Computed values

formula & space group & method & remark & result & experiment \\
\hline
Al3Fe4Ti2 & R-3m & PBEsol & the magnetic order is undecided & largest atomic moment 0.99 μB; magnetisation 0.32 T; size of the spin polarisation at Fermi level 39 %; lead of parallel spins over the best other order 2 meV per magnetic atom & - \\
Sr2Fe4GeP3 & P4mm & r2SCAN & - & largest atomic moment 2.54 μB; magnetisation 0.00 T; size of the spin polarisation at Fermi level 0.00 %; lead of parallel spins over the best other order -136 meV per magnetic atom & - \\
Ta8Ti & I4/mmm & r2SCAN & the magnetic order is undecided & largest atomic moment 0.55 μB; magnetisation 0.00 T; size of the spin polarisation at Fermi level 0.00 %; lead of parallel spins over the best other order -7 meV per magnetic atom & - \\
Co4Ga3Ge & Im-3m & r2SCAN & the magnetic order is undecided & largest atomic moment 0.84 μB; magnetisation 0.00 T; size of the spin polarisation at Fermi level 0.00 %; lead of parallel spins over the best other order -1 meV per magnetic atom & - \\
BiNi2O6Sc & R3 & r2SCAN & - & largest atomic moment 1.59 μB; magnetisation 0.00 T; lead of parallel spins over the best other order -53 meV per magnetic atom & - \\
B4Fe4Nd & P4_2/n & r2SCAN & 4f moments left out & largest atomic moment 1.82 μB; magnetisation 0.00 T; size of the spin polarisation at Fermi level 0.00 %; lead of parallel spins over the best other order -112 meV per magnetic atom & B4Fe4Nd (phase not stated): saturation moment per atom = 0.189 μB (4.2 K, magnetisation in 1.8 T) \\
FeAlSi & I4mm & r2SCAN & the magnetic order is undecided & largest atomic moment 1.31 μB; magnetisation 0.00 T; size of the spin polarisation at Fermi level 0.00 %; lead of parallel spins over the best other order -4 meV per magnetic atom & - \\
BaRh2 & Fd-3m & r2SCAN & - & largest atomic moment 0.28 μB; magnetisation 0.10 T; size of the spin polarisation at Fermi level 34 %; lead of parallel spins over the best other order 8.9 meV per magnetic atom & - \\
mitscherlichite (K2CuCl4·2H2O) & - & r²SCAN+rVV10 & - & largest atomic moment 0.67 μB; magnetisation 0.06 T; lead of parallel spins over the best other order 1 meV per magnetic atom & - \\
Ti2VO4 & Fdd2 & HSE06 & - & largest atomic moment 2.00 μB; magnetisation 0.16 T; lead of parallel spins over the best other order 9 meV per magnetic atom & - \\
Fe3Ga4Sc2 & Fmmm & r2SCAN & - & largest atomic moment 2.58 μB; magnetisation 0.43 T; size of the spin polarisation at Fermi level 30 %; lead of parallel spins over the best other order 4 meV per magnetic atom & - \\
O2SnV & R-3m & r2SCAN & the magnetic order is undecided & largest atomic moment 1.50 μB; magnetisation 0.00 T; size of the spin polarisation at Fermi level 0.00 %; lead of parallel spins over the best other order -2 meV per magnetic atom & - \\
MgMn6Sn6 & P6/mmm & r2SCAN & - & largest atomic moment 3.68 μB; magnetisation 0.00 T; size of the spin polarisation at Fermi level 0.00 %; lead of parallel spins over the best other order -34 meV per magnetic atom & ordered moment = 2.32 μB (powder, for Mn, 2 K, neutron diffraction) \\
CrNbO4 & I41md & r²SCAN+U & - & largest atomic moment 2.41 μB; magnetisation 0.00 T; lead of parallel spins over the best other order -1 meV per magnetic atom & - \\
pentlandite-type Co9Se8 & - & r2SCAN & the magnetic order is undecided & largest atomic moment 1.28 μB; magnetisation 0.02 T; size of the spin polarisation at Fermi level 18 % & - \\
Co6Ga6Y & Immm & r2SCAN & the magnetic order is undecided & largest atomic moment 1.75 μB; magnetisation 0.00 T; size of the spin polarisation at Fermi level 0.00 %; lead of parallel spins over the best other order -2 meV per magnetic atom & - \\